## LaSiAl (P63/mmc), on the lattice of LaGaAl
GGA-PBEsol results
orientationally averaged unscreened plasma frequency: 2.307 eV
basal-plane Drude plasma energy ħω_p: 2.512 eV
directionally averaged resistivity–mean free path product: 43.36 10⁻¹⁶ Ω m²
product of resistivity and electron mean free path in the ab plane: 37.74 10⁻¹⁶ Ω m²
ρλ figure of merit for c-axis transport: 61.80 10⁻¹⁶ Ω m²
lab value: unstrained LaSiAl (I41md): plasma energy = 1.49 eV (single crystal, 295 K, infrared reflectivity)

## tetragonal Ba2HFCl2 (P-4m2, #115)
GGA-PBEsol results
lowest optical-branch frequency at the BZ center (negative for an imaginary mode): 81.83 cm^-1
mean high-frequency relative permittivity: 3.445
static refractive index n(0) averaged over directions: 1.856
Δn (ne − no): -0.003